DFT results

Compound	Space group	Case	Theory	Remark	Result	experimental value
Ag1 F2	Pbcn, orthorhombic	(010) surface plane, film 5.3 angstroms in thickness	r2SCAN	-	average nearest-neighbor distance 2.070 Å; film thickness t from the outermost nuclear positions 3.442 Å; smallest interatomic separation 1.997 Å	-
In2 S1 Sc2	R-3m, rhombohedral	(11-20) surface plane, film 8.7 angstroms in thickness	r²SCAN+SOC	-	DOS near E_F (about ±0.2 eV) 0.676 states/eV per atom	-
Bi1 O6 Sr3	R-3, rhombohedral	Sb_Bi, 1/4 substitution	r2SCAN	doubtful	substitution energy -2.80 eV	-
Ni3 W1	Pm-3n, cubic	-	SG4	-	isotropic Poisson ratio (VRH) 0.398	-
Ba2SrO3	Fddd	N substituting for O (site 1 of 2), 1 in 12	PBEsol	-	total spin magnetic moment of the cell 1 Bohr magnetons	-
Y3CuAl3	P-1	Si substituting for Al (next to 2 Al), 1 in 12	r²SCAN+SOC	-	DOS near E_F (about ±0.4 eV) 0.705 states/eV per atom	-
Ga4 Ge1 Se7	Pc, monoclinic	neutral V_Ge, 48-atom simulation cell	r2SCAN	-	total spin magnetic moment of the cell 2 Bohr magnetons; largest on-site spin moment 0.320 Bohr magnetons	-
Mg1 O3 V1	Cmcm, orthorhombic	Mn_V, 1/8 substitution	r²SCAN+rVV10	-	total spin magnetic moment of the cell 10 Bohr magnetons; largest on-site spin moment 3.116 Bohr magnetons	-
Co1 Rh1 Ta4	P4/mcc, tetragonal	(101) surface plane, film 3.9 angstroms in thickness	r2SCAN	-	average nearest-neighbor distance 2.411 Å; film thickness t from the outermost nuclear positions 2.544 Å; smallest interatomic separation 2.254 Å	-
KIBr2	R-3m	Te substituting for Br, 1 in 14	HSE06	doubtful	computed largest spacing between adjacent energy levels near the Fermi level 0.998 eV	-
Fe4 Ni1 Pt4	I4/mmm, tetragonal	(110) surface plane, film 11.4 angstroms in thickness	LDA	doubtful: it includes the strain energy of another functional's geometry	surface energy per unit area 3.02 J/m2	-
Cd1 O3 Zn2	Cc, monoclinic	neutral V_Cd, 36 atoms per supercell, pure elements as reference	vdW-DF	doubtful: it includes the strain energy of another functional's geometry	E_form 4.74 eV	-
Al2 As3 In2 Sb1	P3m1, trigonal	Te_Sb, 1/4 substitution	HSE06	doubtful	substitution energy 0.46 eV	-
Pd5Ag4	I4/mmm	(100) surface, 4.2 Å film	PBEsol	-	work function φ 4.61 eV	-
Ca2Rh	I4/mcm	(100) surface, 10.4 Å film	HSE06	-	DOS near E_F (about ±0.2 eV) 0.434 states/eV per atom	-
Cu3 Mg2 Si4 Sr2 Zn1	Cm, monoclinic	-	PBEsol	-	DOS near E_F (about ±0.4 eV) 0.375 states/eV per atom; energy of mixing ΔE_mix (reference states: SrMgZn₂Si₂ and SrMgCu₂Si₂, both in space group P-3m1) 2.208 meV per atom	-
Cs1 F4 Mn1	P4/n, tetragonal	-	LDA	-	largest on-site spin moment 3.868 Bohr magnetons	ordered moment = 4 μB (for Mn, 2.2 K, neutron powder diffraction)
Pt1 Se1 Sn1	-	slab cut parallel to the (100) plane, about 9 Å thick, with germanium in place of the outermost tin	PBEsol	-	average nearest-neighbor distance 2.487 Å; thickness d from the bottommost to the topmost atom 7.806 Å; shortest interatomic distance between a substituted site and the remainder of the film 2.362 Å	-
Hf2 O9 Pb3 Ti1	P3m1, trigonal	substitutional vanadium impurity at the hafnium site (site 1 of 2), 1/4 substitution	r2SCAN	-	total spin magnetic moment of the cell 1 Bohr magnetons; largest on-site spin moment 0.973 Bohr magnetons	-
Pt1 Ru6 Ta5	Immm, orthorhombic	(001) surface plane, film 6.3 angstroms in thickness	HSE06	-	work function φ 4.81 eV	-
Mo8 Nb1	I4/mmm, tetragonal	-	r²SCAN+D3(BJ)	-	V/N 15.7 Å³/atom	-
CaCuSb	P63/mmc	-	PBEsol	doubtful: the average over energy may be far from the value at the Fermi level itself, and can even change the other way	DOS near E_F (about ±0.4 eV) 0.170 states/eV per atom	-
S3 Sn2 Te1	C2/m, monoclinic	atomically thin sheet, 1L	PET-OMat-S (machine-learned potential)	doubtful: it includes the strain energy of another functional's geometry	E_form -0.28 eV per atom	-
Al1 Ga3 Li8 Rh4	P-43m, cubic	Cd_Ga, 1/6 substitution	MS-PBEl	-	DOS near E_F (about ±0.4 eV) 0.320 states/eV per atom	-